Calculated properties

Within DFT-r2SCAN, Sr2Mg(BO3)2 (R-3m) is found to have a net magnetization of 0.00 μ_B/atom. orthorhombic BaLaAgTe3 (Cmcm, No. 63) was studied in DFT-r2SCAN, where its low-frequency dielectric constant equals 15.5. monoclinic K2(ClF4)(HF2) (C2/m, No. 12) was studied in DFT-HSE06, where its calculated band gap equals 5.95 eV. Within DFT-HSE06, RbBrO3 (R3m) is found to have a calculated band gap of 5.41 eV. orthorhombic TmAu3 (Pmmn, No. 59) was studied in DFT-r2SCAN, where its atomic volume equals 19.1 A^3/atom. As measured, TmAu3 (Pmmn) has a volume of 18.83 Å³/atom (diffraction). Within DFT-PBEsol, cubic Sr2RhH6 (Fm-3m, No. 225) is found to have a resistivity ρ at 300 K of 14.0 uOhm cm. monoclinic TlGa2Cl7 (C2, No. 5) was studied in DFT-r2SCAN, where its atomic volume equals 30.8 A^3/atom. Ba2PbBi2 (Immm) was studied in PBEsol, at 300 K with vibrations, where its mean atomic volume at T = 300 K from the PBEsol functional with lattice vibrations equals 38.16 A^3/atom.